GGA-PBEsol run on cubic ordered AlAs0.75P0.25 (No. 215) finished: bulk modulus K = 72 GPa
GGA-PBE run on cubic ScMg3 (No. 221) finished: bulk modulus K = 43 GPa
SevenNet-l3i5 (machine-learned potential) run on tetragonal W2GeSiO8 (No. 82) finished: bulk modulus K = 242 GPa
PET-OMAD-S+D3(BJ) (machine-learned potential) run on rhombohedral Sc6GaN7 (No. 166) finished: bulk modulus K = 216 GPa
MACE-MPA-0 (machine-learned potential) run on Li5HfNAs2 (P4/mmm) finished: bulk modulus K = 74 GPa
GGA-PBEsol run on ThRh (Cmcm) finished: bulk modulus K = 128 GPa
MACE-MPA-0 (machine-learned potential) run on CdZn2SeTe2 (Cm) finished: bulk modulus K = 44 GPa
PET-OMat-S (machine-learned potential) run on trigonal InGa2P2As (No. 156) finished: bulk modulus K = 64 GPa
PET-OMat-S (machine-learned potential) run on tetragonal Fe2Co3Ni3 (No. 115) finished: bulk modulus K = 175 GPa
MACE-MPA-0 (machine-learned potential) run on hexagonal AgCuGa2O4 (No. 187) finished: bulk modulus K = 134 GPa
PET-OMat-S (machine-learned potential) run on PtPd2NiSi2 (P-4m2) finished: bulk modulus K = 169 GPa
GGA-PBEsol run on hexagonal HfVN2 (No. 187) finished: bulk modulus K = 298 GPa
GGA-PBE run on cubic LaIn3 (No. 221) finished: bulk modulus K = 48 GPa
SevenNet-l3i5 (machine-learned potential) run on SbTaO4 (Cmmm) finished: bulk modulus K = 149 GPa
PET-OMAD-S (machine-learned potential) run on tetragonal Na4CuTl3 (No. 115) finished: bulk modulus K = 25 GPa
PET-OMat-S (machine-learned potential) run on L12 TaCo3 (No. 221) finished: bulk modulus K = 225 GPa
SevenNet-l3i5 (machine-learned potential) run on inverse perovskite Ca3PbO finished: bulk modulus K = 61 GPa
GGA-PBE run on hexagonal cadmium monosulfide (CdS) (No. 186), lattice fixed to that of CdSe finished: bulk modulus K = 28 GPa; vs observed: unstrained CdS (P63mc): bulk modulus = 62 GPa
GGA-PBEsol run on chalcopyrite MgSnAs2 (I-42d) finished: bulk modulus K = 51 GPa
SevenNet-l3i5+D3(BJ) (machine-learned potential) run on trigonal ordered Zr0.5Ti0.5S2 (No. 164) finished: bulk modulus K = 42 GPa
GFN1-xTB (tight binding) run on 2H-gallium monophosphide finished: bulk modulus K = 69 GPa; vs observed: GaP (zincblende, F-43m): bulk modulus = 88.7 GPa
GGA-PBEsol run on tetragonal BaPbHf2O6 (No. 123) finished: bulk modulus K = 179 GPa
PET-OMat-S (machine-learned potential) run on monoclinic Sc2YAlN4 (No. 8) finished: bulk modulus K = 167 GPa
SevenNet-l3i5 (machine-learned potential) run on cubic AlCoO3 (No. 221) finished: bulk modulus K = 214 GPa